Task: estimate the r2SCAN result for InSb (indium(III) antimonide) in P4/mmm.
Answer: volume 29 Å³/atom
Measurements on InSb (F-43m) find a volume of 33.98 Å³/atom (diffraction).

Task: estimate the r2SCAN result for PaIr in Cmcm.
Answer: volume 22 Å³/atom